DFT results

Within DFT (r2SCAN), rhombohedral B2NSb [No. 160] (remark: doubtful: it includes the strain energy of another functional's geometry) is found to have a formation energy from the elements of 0.76 eV/atom.
Within rev-vdW-DF2, NbZrCN [R3m] (remark: doubtful: it includes the strain energy of another functional's geometry) is found to have a formation energy from the elements of -1.25 eV/atom.
When MoO3 (Pnma) is measured, the formation enthalpy is -180.3 kcal/mol (orthorhombic MoO3 type, 298 K). Within DFT (LDA), molybdite (MoO3) (remark: doubtful: it includes the strain energy of another functional's geometry) is found to have a formation energy from the elements of -2.25 eV/atom.
tetragonal MnO6Sr2Ti [No. 123] (biaxially strained by -1.6% in the (001) plane) was studied in DFT (PBEsol) (remark: not the ground state), where its magnetic moment equals 0.30 μB per atom.
Within PET-MAD-S 1.6 (machine-learned potential), SnAl2 [P-3m1] is found to have an elastic constant C44 of 5.23 GPa, a Poisson's ratio (Voigt–Reuss–Hill average) of 0.453, a longitudinal wave velocity of the polycrystalline aggregate of 3.854 km/s, a transverse elastic wave velocity in the polycrystal of 1.126 km/s and an elastic Debye temperature θD of 141.0 K.
Within PET-OMAD-S (machine-learned potential), hexagonal Co6Ge6Ti [No. 191] is found to have an atomic volume of 12.4 Å^3/atom.
Within DFT (r2SCAN), tetragonal MoO6S [No. 127] is found to have a formation energy from the elements of -1.00 eV/atom.
monoclinic Co3LiO6 [No. 12] (biaxially strained by +2% in the (001) plane) was studied in DFT (PBE), where its magnetic moment equals 0.20 μB per atom.
Within DFT (PBE), tetragonal S8SnTi3 [No. 115] (5 GPa) is found to have an atomic volume of 18.3 Å^3/atom.
tetragonal LaNaO6Ru2 [No. 121] (+1.6% biaxial strain parallel to (001), zero out-of-plane strain) was studied in DFT (PBE), where its highest spin moment of any atom equals 1.078 μB, its E_strained − E_unstrained equals 6.386 meV/atom and its average in-plane stress (tensile positive) equals 5.432 GPa.
orthorhombic Mo4Ta [No. 69] was studied in DFT (PBE), where its density of states within about 0.2 eV of the Fermi energy equals 0.544 states/eV per atom.
In the lab, unstrained N2OSi2 (Cmc21) shows a volume of 11.82 Å³/atom (diffraction). sinoite (N2OSi2) (uniaxial [100] strain of +2.4%) was studied in DFT (LDA), where its atomic volume equals 12.0 Å^3/atom.
trigonal ordered In0.75Ga0.25Se [No. 156] (biaxially strained by +1% in the (0001) plane) was studied in PBE+D3(BJ), where its unit cell dimension a equals 4.002 Å, its unit-cell parameter c equals 16.50 Å, its density ρ equals 5.299 g/cm^3, its ⟨dNN⟩ equals 2.625 Å, its smallest first-neighbour distance of indium equals 2.629 Å and its maximum distance from In to its first-shell neighbors equals 2.792 Å.
Within DFT (PBEsol), Ir2Pd [I4/mmm] (-0.8% biaxial strain in the (001) plane) is found to have an atomic volume of 14.1 Å^3/atom.
trigonal CTa2 [No. 164] (at the lattice parameters of CV2) was studied in DFT (PBE), where its lowest zone-center optical phonon frequency (negative if imaginary) equals 170.6 cm⁻¹.
Within revPBE, a 2D sheet of S2W (-1% in-plane biaxial strain) is found to have a lowest zone-center optical phonon frequency (negative if imaginary) of 286.6 cm⁻¹.
Within DFT (PBE), tetragonal FeMnNi9Pt [No. 99] is found to have a density of states within about 0.4 eV of the Fermi energy of 1.107 states/eV per atom, a spin polarisation in the vicinity of the Fermi level of -36.94 % and a highest spin moment of any atom of 3.251 μB.
When unstrained O3PbRb2 (Cmc21) is measured, the volume is 20.34 Å³/atom (diffraction). orthorhombic O3PbRb2 [No. 63] (uniaxial [100] strain of +0.8%) was studied in SevenNet-0 (machine-learned potential), where its atomic volume equals 21.5 Å^3/atom.
Within DFT (r2SCAN), rhombohedral AsGaInN [No. 160] (uniaxial [0001] strain of +1%) is found to have a density of states within about 0.2 eV of the Fermi energy of 0.094 states/eV per atom.
A 2D sheet of ordered SnS0.5Se0.25Te0.25 (at the lattice parameters of Ge4S2SeTe) was studied in DFT (PBE) (remark: doubtful), where its electron affinity (EA) equals 3.32 eV.
orthorhombic ordered W0.5Mo0.5 [No. 65] (biaxially strained by +0.8% in the (100) plane) was studied in DFT (r2SCAN), where its atomic volume equals 16.0 Å^3/atom.
As measured, unstrained GeO2 (P3221) has a volume of 13.53 Å³/atom (diffraction). Within DFT (PBE), hexagonal GeO2 (biaxially strained by -2% in the (10-10) plane) is found to have an atomic volume of 14.0 Å^3/atom.
Na2NiO6 [R-3] (on the lattice of Na2PdO6) was studied in DFT (PBEsol), where its magnetic moment equals 0.17 μB per atom.
monoclinic AlB5P6 [No. 8] (under uniaxial strain of +1.6% in the [100] direction, other dimensions fixed) was studied in DFT (PBE), where its ⟨dNN⟩ equals 2.009 Å, its smallest first-neighbour distance of phosphorus equals 1.963 Å and its maximum distance from P to its first-shell neighbors equals 2.263 Å.
cubic ordered Sn0.5Ge0.5 [No. 216] was studied in DFT (PBEsol), where its G_VRH equals 31.32 GPa, its VRH Young's modulus equals 78.56 GPa, its elastic constant C11 equals 83.14 GPa, its elastic constant C12 equals 38.29 GPa and its elastic constant C44 equals 39.18 GPa.
Ba2TiSnO6 [Amm2] (+2.4% uniaxial strain along [100]) was studied in DFT (PBEsol), where its maximum distance from Sn to its first-shell neighbors equals 2.137 Å and its avg. transverse strain εT equals -0.709 %.
Within DFT (PBE), GaAlSb2 [R3m] is found to have an incompressibility of 46 GPa.
Within DFT (LDA), B1 ClLi (3 GPa) is found to have a directional harmonic mean hole mass ⟨1/mh*⟩⁻¹ of 1.122 mₑ.
Experiment gives In (face-centered tetragonal, I4/mmm) at ambient pressure a density of 7280 kg/m³ (293 K). body-centered tetragonal In (2 GPa) was studied in DFT (PBE), where its density ρ equals 7.292 g/cm^3, its ⟨dNN⟩ equals 3.301 Å and its volumetric strain equals -4.762 %.
rhombohedral ordered Mg0.5Cd0.5HfO3 [No. 146] (+2.25% shear deformation between [0001] and [11-20]) was studied in DFT (PBE), where its E_strained − E_unstrained equals 0.894 meV/atom and its shear stress σs equals 0.966 GPa.
Experimentally, RuTi (Pm-3m) has a volume of 14.42 Å³/atom (diffraction). CsCl-type RuTi was studied in DFT (r2SCAN), where its atomic volume equals 14.4 Å^3/atom.
Within PBE+U, orthorhombic O4RbSrV [No. 19] is found to have a formation energy from the elements of -2.77 eV/atom.